Calculated properties

orthorhombic Cr₃B₄ [Immm, #71]
functional: r2SCAN0
atomic volume: 9 Å³/atom
experimental value: volume = 8.20 Å³/atom (diffraction)

RbCoF3 [Pm-3m]
functional: DFT (LDA)
remark: the highest polar mode's
TO(Γ) frequency: 429 cm⁻¹

calcite-type GaBO₃
functional: HSEsol
theoretical direct band gap: 6.48 eV

CaC2-type BaC₂, with r2SCAN cell and atomic positions
functional: RPA
atomization energy per atom: 5.53 eV per atom

CeB4 [P4/mbm]
functional: vdW-DF3-opt2
E_form: -0.6 eV per atom

SiS2-type BeBr₂
functional: B3LYP
remark: it relaxed far from the starting structure
atomic volume: 80 Å³/atom
experimental value: volume = 26.77 Å³/atom (diffraction)

rock-salt RbCl [Fm-3m]
functional: PBE+D3
atomic volume: 36 Å³/atom
experimental value: volume = 35.60 Å³/atom (diffraction)

CdCl2-type NiI₂ [R3̄m, #166]
functional: revPBE+D3
remark: D3 may have made this false
theoretical bandgap energy: 0.3 eV
experimental value: band gap = 1.4 eV (300 K, photocurrent spectroscopy)

transjordanite (Ni₂P)
functional: BEEF-vdW
cell parameter a: 5.899 Å
lattice parameter c: 3.379 Å
experimental value: a = 5.865, c = 3.387 Å (Guinier X-ray powder diffraction)

Cs2Cd3Te4 [Ibam]
functional: DFT-PBEsol
cell parameter a: 6.699 Å
lattice parameter b: 13.112 Å
lattice parameter c: 15.293 Å
experimental value: a = 6.667, b = 13.01, c = 15.39 Å (diffraction, on the paper's own axes)

tetragonal WOCl₄ [I4, #79], structure from r2SCAN with the rVV10 vdW correction
functional: RPA
atomization energy per atom: 3.82 eV per atom

zircon DyVO₄
functional: optB88-vdW
E_form: -3.3 eV per atom

B2 CoAl [Pm-3m]
functional: HSEsol
cell parameter a: 2.835 Å
experimental value: a = 2.85 Å (CsCl type)

monoclinic KEuGeS₄ [P2₁, #4]
functional: BLYP
cell parameter a: 6.907 Å
lattice parameter b: 6.987 Å
lattice parameter c: 8.925 Å
unit cell parameter beta: 106.06 degrees

spinel ZnCo₂O₄
functional: DFT-PBE
remark: the highest of several
νLO(Γ): 627 cm⁻¹

orthorhombic Cs₂SO₄ [Pnma, #62]
functional: r2SCAN+rVV10
remark: without LO-TO splitting
ω_max(Γ): 1136 cm⁻¹